DFT results

BEEF-vdW run on scheelite-type yttrium vanadate finished: volume = 12.2 Å³/atom; vs measured: YVO4 (I41/amd): volume = 13.28 Å³/atom (diffraction)